Simulation summary

Rb2MgZnF6 in P4/mmm, Ga substituting for Zn, 1 in 4 by GW (G0W0@HSE06) -> calculated maximum bandgap in the neighbourhood of the Fermi energy 5.302 eV, calculated energy gap between occupied and unoccupied states 3.521 eV
Ga3Al3PAs5 in P1, neutral Ga-on-Al antisite (site 2 of 3), 24-atom cell by DFT-PBEsol -> calculated maximum bandgap in the neighbourhood of the Fermi energy 1.049 eV, calculated energy gap between occupied and unoccupied states 1.049 eV
Ag₄HgGe₂S₇ in No. 9, silver-site magnesium (site 2 of 4), 1 in 8 by DFT-HSE06 -> calculated maximum bandgap in the neighbourhood of the Fermi energy 1.432 eV, calculated energy gap between occupied and unoccupied states 0.000 eV
wurtzite BP by DFT-HSE06 -> calculated maximum bandgap in the neighbourhood of the Fermi energy 1.703 eV, calculated energy gap between occupied and unoccupied states 1.703 eV; vs measured: BP (F-43m): band gap 2.0 eV (300 K)